With HISS, we obtain for the (010) facet of monoclinic MgHgS₂ (Cm) (7.6 Å thick layer) a calculated lowest direct bandgap of 3.031 eV.
With MEAM (force field), we obtain for rhombohedral Ti₇Ni₆ (R3̄m) a lowest Γ-point phonon frequency excluding acoustic modes (imaginary reported as negative) of 66.46 1/cm.
With HSE06, we obtain for the (001) facet of tetragonal Y₂Sb (P4/nmm) (8.4 Å thick layer) (remark: doubtful: it includes the strain energy of another functional's geometry) a γ_surf of 0.85 J/m².
Calculations on the (001) facet of tetragonal Rh₂Pt (I4/mmm) (11.5 Å thick layer) with r²SCAN yield a mean density of states in a window of roughly ±0.2 eV centred on EF of 1.769 states/eV per atom.
Calculations on a calcium-for-rubidium substitution (Ca_Rb) in orthorhombic RbKS (Pnma) (1 of 8 replaced) with TASK yield a calculated largest gap near EF of 2.596 eV and a calculated E_gap (HOMO-LUMO) of 2.094 eV.
With r2SCAN+rVV10, we obtain for a niobium-for-silicon substitution (Nb_Si) in high-pressure clinoenstatite (magnesium metasilicate) (C2/c) (1 of 8 replaced) a net spin magnetic moment per cell of 1 Bohr magnetons and a max. atomic spin moment ms of 0.450 Bohr magnetons.
Calculations on rhombohedral FeCuO₃ (R3̄) with r²SCAN (remark: not the ground state) yield a lattice constant a of 4.845 Å and a unit-cell edge length c of 13.71 Å.
Calculations on a neutral Se vacancy (site 2 of 4) in Ta2NbMoSe8 (P-6m2) (36-atom cell, from the pure elements) with r2SCAN+rVV10 yield an energy of formation of 2.65 eV.
With r²SCAN, we obtain for Mo substituting for W in WO3 (Pbcm) (1 in 8) a lattice constant a of 3.916 Å, a unit cell dimension b of 7.681 Å, a unit-cell edge length c of 7.436 Å, an avg. dopant–NN distance (6 neighbors) of 1.929 Å and a per-atom volume change ΔV/V0 of 0.190 %.
With r2SCAN+SOC, we obtain for a chlorine-for-boron substitution (Cl_B) in tetragonal dinickel boride (I4/mcm) (1 of 8 replaced) a mean density of states in a window of roughly ±0.4 eV centred on EF of 0.571 states/eV per atom.
Calculations on a free-standing 2D crystal of trigonal IrNi₃Se₈ (P3̄m1) (1-layer) with PBEsol yield a mean density of states in a window of roughly ±0.2 eV centred on EF of 0.596 states/eV per atom.
Experimentally, Co2C (Pnnm) has a = 4.447, b = 4.371, c = 2.897 Å (X-ray powder diffraction, on the paper's own axes) and a density of 7.76 g/cm³. Calculations on Co2C (Pnnm) with PBEsol yield a lattice constant a of 4.313 Å, a unit cell dimension b of 4.329 Å, a unit-cell edge length c of 2.851 Å, a ρ_calc of 8.101 g/cm^3, an average nearest-neighbour interatomic distance of 1.884 Å and a minimum nearest-neighbour distance of 1.884 Å.
With r²SCAN, we obtain for the neutral copper interstitial (Cuᵢ) in tetragonal YGaAl₆N₈ (P4̄2m) (32-atom supercell) a largest atomic shift in the host crystal of 0.236 Å.
With r²SCAN, we obtain for the (11-20) surface of SrCaNi3 (P3m1) (6.0 Å film) an electron work function of 3.04 eV.
Calculations on a chromium-for-magnesium substitution (Cr_Mg) in wurtzite magnesium selenide (P6₃mc) (1 of 24 replaced) with PBEsol yield a net spin magnetic moment per cell of 4 Bohr magnetons and a max. atomic spin moment ms of 3.444 Bohr magnetons.
With r²SCAN, we obtain for the neutral copper interstitial (Cuᵢ) in orthorhombic InGaAl₂Sb₄ (Amm2) (32-atom supercell, elemental reference states) an energy of formation of 1.72 eV.